DFT results

Ba-In-Al compound BaInAl [I4/mmm, #139] by r2SCAN (remark: without LO-TO splitting) -> ω_max(Γ) 203 cm^-1
scandium zinc indium oxide (ScZn3InO6) [R3m, #160] by LDA -> calculated minimum direct band gap 1.073 eV
Ga2ZnS2Te2 [C2, #5] by AK13 -> ε∞ (isotropic average) 6.306, long-wavelength refractive index n∞ averaged over polarisation directions 2.511
In2Ga4N4SbAs [C2] by r2SCAN -> crystallographic density Dx 5.594 g/cm³, average nearest-neighbor distance ⟨dNN⟩ 2.072 angstrom, a-axis lattice constant 4.504 angstrom, cell parameter along the b axis 22.31 angstrom, c-axis lattice parameter 4.504 angstrom, cell angle beta (conventional cell) 92.90 °
ScWO4 [Cmmm] by PBEsol (remark: without LO-TO splitting) -> ω_max(Γ) 817 cm^-1
MgZrZn2 [Fm-3m] by HSE06 -> electronic density of states near the Fermi level (within about 0.2 eV) 0.275 states/eV per atom, average Fermi velocity 6.308 10⁵ m/s
ordered Ga0.625Al0.375Sb0.5As0.5 [Amm2, #38], +1.5% uniaxial strain along [100] by PBEsol -> min. optical phonon freq. at Γ (imag. as negative) 47.90 cm^-1
Sc-Zr-Ru-Rh compound ScZrRuRh [F-43m, #216] by PBEsol -> cell volume per atom 17 Å3/atom
MgK2GeSe4 [I-42m, #121] by vdW-DF2 -> cell volume per atom 30 Å3/atom
BaSrCu4 [Immm] by PBEsol -> elastic Debye temperature θD 233.7 K
wolframite-type VInO4 [P2/c, #13], +3% biaxial strain in the (001) plane, other dimensions held by PBEsol (remark: without LO-TO splitting) -> ω_max(Γ) 757 cm^-1 [measured: unstrained VInO4 (Cmcm): highest zone-centre phonon 918 cm⁻¹ (Raman)]
Ti2TaAl [Fm-3m] by LAK -> enthalpy of formation -0.2 eV per atom